crystal  space group  system  method  remark  ω<sub>max</sub>(Γ) [cm-1]  measured
CrSe<sub>2</sub>  P6<sub>3</sub>/mmc  +2% biaxial strain in the (0001) plane, other dimensions held  LDA  without LO-TO splitting  406  -
ZrTiH2  Pmmm  -  PBEsol  without LO-TO splitting  1403  -
cubic ZnS  -  +3% biaxial strain in the (001) plane  PBE  without LO-TO splitting  252  unstrained ZnS (F-43m): highest zone-centre phonon 277.5 cm⁻¹ (16 K, Raman scattering)
SrCd3F8  Pm-3m  at 2 GPa  PBEsol  without LO-TO splitting  398  -
Ag2CuSn  Pm  -  MACE-MPA-0 (machine-learned potential)  without LO-TO splitting  152  -
ZrTa2C3  P-3m1  -  PBEsol  without LO-TO splitting  662  -
Ge3Si  P-6m2  +2% uniaxial strain along [0001], other dimensions held  PBEsol  without LO-TO splitting  436  -
Zn<sub>3</sub>SSe<sub>2</sub>  I-4m2  -  SevenNet-0 (machine-learned potential)  without LO-TO splitting  263  -